Task: estimate the PET-OMAD-S+D3(BJ) (machine-learned potential) result for cuprite-type Ag2O (-2.4% equibiaxial strain in (001)).
Answer: volume per atom 16.9 Å3/atom
In the lab, unstrained Ag2O (Pn-3m) shows a volume of 17.50 Å³/atom (diffraction).

Task: estimate the PBE+D3(BJ) result for Bi2Te3 (R-3m) (+1.5% biaxial strain in the (0001) plane).
Answer: volume per atom 33.9 Å3/atom
As measured, unstrained Bi2Te3 (R-3m) has a volume of 33.95 Å³/atom (diffraction).

Q: What does DFT (r2SCAN) give for SnGe2O3 (P4/mmm, no. 123)?
A: The volume per atom is 13.8 Å3/atom.

Q: What does PET-OMAD-S+D3(BJ) (machine-learned potential) give for SnZrTi2O8 (I-4, no. 82) (uniaxial strain ∥ [001]: +1.2%)?
A: The volume per atom is 10.5 Å3/atom.

Q: What does PET-OMAD-S (machine-learned potential) give for Al2Cu4Pt (R3m, no. 160) (uniaxial strain ∥ [0001]: +0.8%)?
A: The volume per atom is 13.2 Å3/atom.

Task: estimate the DFT-LDA result for LaLiSb2O7 (I-4m2, no. 119) (-1.5% equibiaxial strain in (001)).
Answer: volume per atom 13.1 Å3/atom

Task: estimate the DFT (PBE) result for Pd3CoGeSi3 (Pm, no. 6) (at p = 4 GPa).
Answer: volume per atom 14.2 Å3/atom

Q: What does GFN1-xTB (tight binding) give for WMoS4 (P-6m2) (-3% biaxial strain in the (0001) plane) (remark: doubtful: it relaxed to a cell whose proportions differ from the given one's by over 8%)?
A: The volume per atom is 16.4 Å3/atom.